Simulation summary

With PBEsol, we obtain for Fe3CoNi2 (Pmmm) (at 2.5 GPa) a net magnetic moment of 1.8 μB per atom.

With WC, we obtain for chromium tribromide (CrBr$_3$) (R$\bar{3}$, rhombohedral) (-1% uniaxial strain along [1-100]) a net magnetic moment of 0.8 μB per atom. Experiment gives unstrained CrBr3 (rhombohedral layered, R-3) a saturation moment per atom of 0.769 μB (single crystal, 2 K, SQUID magnetometry).

Calculations on iron cadmium oxide (Fe$_5$CdO$_8$) (F$\bar{4}$3m, cubic) (at 6 GPa) with LDA yield a net magnetic moment of 0.9 μB per atom.

Calculations on ferric oxide (Fe$_2$O$_3$) (R$\bar{3}$c, rhombohedral) with r2SCAN yield a net magnetic moment of 1.3 μB per atom. Experimentally, Fe2O3 (γ, Fd-3m) has a saturation moment per atom of 0.49 μB (approximate).

With PBE0, we obtain for MnMgSeTe (Pmm2, orthorhombic) a net magnetic moment of 0.0 μB per atom.

Calculations on FeCoNi (I4mm) with r2SCAN yield a net magnetic moment of 1.8 μB per atom. Measurements on Fe0.333Co0.333Ni0.333 (alloy, Fm-3m) find a saturation moment per atom of 1.702 μB (5 K, SQUID magnetometry).

Calculations on cesium rubidium manganese oxide (Cs$_3$Rb$_5$MnO$_6$) (Cc, monoclinic) with r2SCAN yield a net magnetic moment of 0.2 μB per atom.

With PBEsol, we obtain for the Cu-Co-Ni compound Cu$_2$Co$_3$Ni$_3$ (R$\bar{3}$m, rhombohedral) (at 5 GPa) a net magnetic moment of 0.8 μB per atom.

Calculations on the Ta-Mn-Fe compound TaMnFe (Amm2, orthorhombic) (-2% uniaxial strain along [100]) with PBEsol yield a net magnetic moment of 0.0 μB per atom.

Calculations on Mn$_2$SbVO$_6$ (P$\bar{1}$, triclinic) with PBE+U yield a net magnetic moment of 0.0 μB per atom.

With PW91, we obtain for cadmium manganese selenide (CdMnSe$_2$) (C2/m, monoclinic) (+1% biaxial strain in the (010) plane) a net magnetic moment of 0.0 μB per atom.

Calculations on VPtS2Se2 (C2/m) (+3% uniaxial strain along [001]) with r2SCAN+rVV10 yield a net magnetic moment of 0.2 μB per atom.

Calculations on strontium manganese vanadium oxide (SrMnV$_3$O$_{10}$) (P$\bar{1}$, triclinic) with PBE+U yield a net magnetic moment of 0.3 μB per atom.

Calculations on the Fe-Co-Pt compound Fe$_2$CoPt (Pmm2, orthorhombic) (+0.8% biaxial strain in the (001) plane) with PBE+rVV10L yield a net magnetic moment of 2.0 μB per atom.

With PBEsol, we obtain for Sc2NbVMg4Sb4 (C222) a net magnetic moment of 0.3 μB per atom.

With LDA (VWN), we obtain for the Co-Ag-Cu compound Co$_5$Ag$_2$Cu (P3m1, trigonal) a net magnetic moment of 1.0 μB per atom.